First-principles data

Li3Lu3Se5S in Cm by DFT-HSE06 → mean bond length at the S site for 6-fold coordination 2.742 Å, mean bond length at the Se site for 6-fold coordination 2.802 Å
Ir2NiCu2Al3 in Cmm2 by DFT-PBEsol → N(E) within ~0.4 eV of E_F 0.529 states/eV per atom
Rb3As2 in C2/c by MACE-MPA-0 (machine-learned potential) (remark: without LO-TO splitting) → highest optical phonon frequency at Γ 246 cm-1
La2ZnPtO6 in R-3 by vdW-DF3-opt1 → CBM effective mass 1.27 m_e
YNbN2 in Pnma, (010) surface, 8.1 Å film by PET-OMAD-S (machine-learned potential) → surface energy 2.02 J/m2
Ag3Cu2 in P4/nmm by MACE-MPA-0 (machine-learned potential) → polycrystalline shear modulus in the Voigt-Reuss-Hill approximation 27.87 GPa, VRH Young's modulus 76.01 GPa, elastic stiffness constant C11 122.4 GPa, elastic stiffness constant C12 66.37 GPa, elastic stiffness constant C13 88.41 GPa, elastic stiffness constant C33 105.4 GPa
Sn3Sb2As in I4/mmm by DFT-r2SCAN → a-axis length 4.262 Å, c 18.02 Å
VCo2NiSi5 in P3m1, (11-20) surface, 5.6 Å film by DFT-HSE06 → calculated band gap 0.00 eV
MoZnInF6 in P312 by DFT-HSE06 → calculated widest band gap in the vicinity of the Fermi level 3.765 eV, calculated energy of the lowest unoccupied state relative to the highest occupied state 3.765 eV, largest on-site spin moment 2.615 μB
ZrNb3O6 in R-3, V substituting for Zr, 1 in 4 by DFT-PBEsol → net μ_spin per cell 1 μB, largest on-site spin moment 1.073 μB
Ag2HgSI2 in Cmc21 by r²SCAN+rVV10 → mean atomic volume 30.7 Å3/atom [experiment: volume 30.60 Å³/atom (diffraction)]
Nb2Co3Cu in R-3m by DFT-r2SCAN → a-axis length 4.794 Å, c 11.46 Å
Cd2Hg2Mg3Zn3Se10 in Pm by PET-OMAD-S (machine-learned potential) → mean atomic volume 25.9 Å3/atom
Au4In2SnSb in I4/mmm, Bi incorporated on the Sn sublattice, 1 out of 4 by DFT-PBEsol (remark: doubtful) → energy of substitution 0.35 eV
AlNbCN in P3m1, Mo incorporated on the Nb sublattice (next to 1 C and 4 N), 1 out of 12 by HSEsol → N(E) within ~0.4 eV of E_F 0.129 states/eV per atom
Sc3NiGa3Ge2 in P-62m by DFT-PBEsol → mean atomic volume 16.4 Å3/atom